First-principles data

Task: estimate the PBEsol result for intermetallic CoPd<sub>4</sub>NiSn<sub>2</sub> (Amm2).
Answer: computed band-gap energy 0.0 eV

Task: estimate the EV93 result for ordered La<sub>2</sub>Si<sub>0.5</sub>Ge<sub>0.5</sub>Br<sub>2</sub> (P2/m) (shear strain of +1.2% between the [100] and [010] directions) (remark: doubtful).
Answer: effective mass of electrons 0.48 m_e

Q: What does r²SCAN give for ordered FeIn<sub>0.125</sub>Ga<sub>0.125</sub>Al<sub>0.75</sub> (Fmmm) (spin polarization neglected)?
A: The N(E) within ~0.4 eV of E<sub>F</sub> is 1.384 states/eV per atom.

Q: What does r²SCAN give for strontium tin copper selenide (SrSnCuSe<sub>3</sub>) (P2<sub>1</sub>/m) (remark: doubtful: the average over energy may be far from the value at the Fermi level itself, and can even change the other way)?
A: The N(E) within ~0.4 eV of E<sub>F</sub> is 0.439 states/eV per atom.

Task: estimate the PBEsol result for intermetallic CoPd<sub>2</sub>Ni<sub>4</sub> (R3m).
Answer: volume per atom 12 Å³ per atom

Q: What does PBEsol give for ReSnTeS<sub>2</sub>Se (Cm) (under biaxial strain of +3% in the (010) plane)?
A: The volume per atom is 24 Å³ per atom.

Task: estimate the WC result for strontium manganese tantalum oxide (Sr<sub>2</sub>MnTaO<sub>6</sub>) (Fm-3m).
Answer: N(E) within ~0.2 eV of E<sub>F</sub> 0.185 states/eV per atom, spin polarization near E<sub>F</sub> 84.91 % and maximum spin magnetic moment on a single atom 3.467 Bohr magnetons

Q: What does r²SCAN give for zinc aluminum oxide (Zn<sub>3</sub>Al<sub>2</sub>O<sub>6</sub>) (R3m)?
A: The formation energy is -2.3 eV per atom.

Task: estimate the PBEsol+U+SOC result for U3O8 (P-31m) (remark: doubtful).
Answer: computed band-gap energy 0.0 eV
When U3O8 (Amm2) is measured, the band gap is 1.89 eV (film, UV-vis spectroscopy).

Q: What does r²SCAN give for ordered ZrSi<sub>0.5</sub>Ge<sub>0.5</sub>O<sub>4</sub> (Pmma)?
A: The hole effective mass (harmonic mean over directions) is 1.848 m_e.

Q: What does SCAN give for yttrium copper sulfide (YCuS<sub>2</sub>) (C2/m) (remark: doubtful: it includes the strain energy of another functional's geometry)?
A: The formation energy is -1.6 eV per atom.

Task: estimate the PBEsol result for CoCu3 (I4/mmm).
Answer: magnetic moment per atom 0.3 μB per atom

Q: What does r²SCAN give for MoGa (R-3m)?
A: The computed band-gap energy is 0.0 eV.

Q: What does r²SCAN give for intermetallic Pt<sub>2</sub>Al (Pmma) (under biaxial strain of +3% in the (001) plane)?
A: The N(E) within ~0.4 eV of E<sub>F</sub> is 0.266 states/eV per atom, the ΔE vs. the undeformed cell is 28.90 meV/atom and the average in-plane normal stress (+ tensile, − compressive) is 9.944 GPa.

Task: estimate the PBEsol result for magnesium nickel oxide (Mg<sub>2</sub>NiO<sub>3</sub>) (Immm).
Answer: volume per atom 9 Å³ per atom

Task: estimate the HSE06 result for ScAg<sub>3</sub>As<sub>2</sub>O<sub>8</sub> (C2/m) (under biaxial strain of +2.4% in the (100) plane).
Answer: computed direct gap E<sub>g</sub>,dir 2.896 eV, ΔE vs. the undeformed cell 5.234 meV/atom and average in-plane normal stress (+ tensile, − compressive) 2.716 GPa

Q: What does PET-OMAD-S (machine-learned potential) give for Ag<sub>2</sub>HgSnSTe<sub>3</sub> (Cc)?
A: The formation energy is -0.1 eV per atom.

Task: estimate the PBEsol result for InGeBi (Cm).
Answer: formation energy 0.1 eV per atom

Q: What does PBEsol give for lanthanum gold silicide (LaAuSi) (P6<sub>3</sub>mc)?
A: The incompressibility is 95 GPa.

Q: What does r2SCAN+rVV10 give for ordered CoSe<sub>0.5</sub>S<sub>0.5</sub> (P-3m1)?
A: The computed band-gap energy is 0.0 eV.

Task: estimate the PBEsol result for calcium iridium sulfide (Ca<sub>5</sub>Ir<sub>3</sub>S<sub>12</sub>) (P-62m).
Answer: volume per atom 19 Å³ per atom

Q: What does TPSS give for PbCd4Te5 (R3m) (remark: doubtful: it includes the strain energy of another functional's geometry)?
A: The formation energy is -0.3 eV per atom.

Q: What does PET-OMAD-S (machine-learned potential) give for ordered Sn<sub>1.5</sub>Si<sub>1.5</sub>Pb<sub>2</sub> (Imm2)?
A: The Hill shear modulus is 13.21 GPa, the VRH-averaged elastic modulus E is 35.85 GPa, the Poisson's ratio ν<sub>H</sub> in the Hill approximation is 0.357, the v<sub>L</sub> (polycrystal) is 3.011 km s⁻¹, the transverse sound velocity v<sub>t</sub> of the polycrystalline aggregate is 1.419 km s⁻¹ and the Debye temperature from elastic constants is 149.6 K.

Task: estimate the r2SCAN-L result for HfTa<sub>2</sub>SiC<sub>4</sub> (P3m1).
Answer: volume per atom 14 Å³ per atom

Task: estimate the LDA result for strontium manganese chloride (SrMnCl<sub>4</sub>) (P2/m) (magnetic configuration: parallel).
Answer: volume per atom 24 Å³ per atom

Task: estimate the r²SCAN result for ordered Y<sub>2</sub>Sn<sub>0.5</sub>Ge<sub>0.5</sub>Se (P2/m).
Answer: mean Y-site bond distance (CN = 6) 2.972 Å

Q: What does r²SCAN give for lithium oxide (LiO<sub>8</sub>) (Cm)?
A: The cell length a is 7.893 Å, the b is 5.928 Å, the c-axis lattice parameter is 4.929 Å, the density is 2.442 g/cc, the mean distance to the closest neighbouring atom is 1.329 Å and the lattice parameter β (conventional cell) is 127.3 °.

Task: estimate the vdW-DF3-opt2 result for barium lanthanum titanium carbide (BaLaTi<sub>2</sub>C<sub>5</sub>) (P4/mmm).
Answer: computed band-gap energy 0.0 eV

Task: estimate the PBEsol result for YScZr6Cu4 (Amm2) (remark: doubtful: it relaxed to a cell whose proportions differ from the given one's by over 8%).
Answer: volume per atom 19 Å³ per atom

Task: estimate the PET-OMat-S (machine-learned potential) result for intermetallic V<sub>2</sub>Cu<sub>3</sub>Ni<sub>3</sub> (Pmmm) (uniaxially strained by +2.4% along [010]) (remark: doubtful: it relaxed to a cell whose proportions differ from the given one's by over 8%).
Answer: volume per atom 12 Å³ per atom

Q: What does MACE-MPA-0 (machine-learned potential) give for strontium tantalum nickel arsenide (SrTaNiAs<sub>2</sub>) (I-4m2)?
A: The volume per atom is 21 Å³ per atom.

Q: What does r2SCAN+D3(BJ) give for tantalum niobium sulfide (Ta<sub>2</sub>NbS<sub>6</sub>) (P-31m)?
A: The formation energy is -1.2 eV per atom.